| Formula | Symmetry | System | expt. | Functional | Remark | ω_max(Γ) [cm⁻¹] |
|---|---|---|---|---|---|---|
| InTaO4 (indium orthotantalate) | P2/c | lattice parameters set to GdTaO4 values | unstrained InTaO4 (P2/c): highest zone-centre phonon 829 cm⁻¹ (powder, Raman scattering) | CHGNet 0.3.0 (machine-learned potential) | without LO-TO splitting | 702 |
| K2GeF6 | P-3m1 | -0.75% uniaxial strain along [0001] | unstrained K2GeF6 (P-3m1): highest zone-centre phonon 630 cm⁻¹ (powder, Raman) | PBEsol | without LO-TO splitting | 583 |
| TiO2 | P3221 | +1.6% biaxial strain in the (0001) plane | unstrained TiO2 (rutile, P42/mnm): highest zone-centre phonon 826 cm⁻¹ (single crystal, B2g mode) | PET-OMAD-S (machine-learned potential) | without LO-TO splitting | 956 |
| Ta2W3N5 | P-6m2 | - | - | PET-OMat-S (machine-learned potential) | without LO-TO splitting | 579 |
| PtCuAl4 | P4/mmm | - | - | PET-MAD-S 1.6 (machine-learned potential) | without LO-TO splitting | 376 |
| Pb3HfZrSnO9 | P3m1 | - | - | MACE-MPA-0 (machine-learned potential) | without LO-TO splitting | 731 |
| GeSi7 | P-43m | (001) biaxial strain, ε∥ = -3.6%, ε⊥ = 0 | - | LDA | without LO-TO splitting | 529 |
| FeCoPd2 | I-4m2 | - | - | EAM (force field) | without LO-TO splitting | 242 |
| corundum-type indium sesquioxide | R-3c | +1% (0001) biaxial strain | unstrained In2O3 (R-3c): highest zone-centre phonon 590.3 cm⁻¹ (powder, room-temperature Raman scattering) | PBE | without LO-TO splitting | 554 |
| MoAs (molybdenum monoarsenide) | I41md | - | - | rev-vdW-DF2 | without LO-TO splitting | 279 |
| TaN (tantalum mononitride) | P63mc | - | - | PET-MAD-S 1.6 (machine-learned potential) | without LO-TO splitting | 704 |
| AlC2N | P2221 | - | - | SevenNet-0 (machine-learned potential) | without LO-TO splitting | 911 |
| MgSnN2 (magnesium tin nitride) | P3m1 | - | - | LDA | doubtful; without LO-TO splitting | 675 |
| V3Re7 | P3m1 | - | - | MACE-MPA-0 (machine-learned potential) | without LO-TO splitting | 198 |
| Na2HfMoO6 | R3 | - | - | PET-OMAD-S (machine-learned potential) | without LO-TO splitting | 889 |
| AgMnSi | F-43m | - | - | SevenNet-l3i5 (machine-learned potential) | without LO-TO splitting | 185 |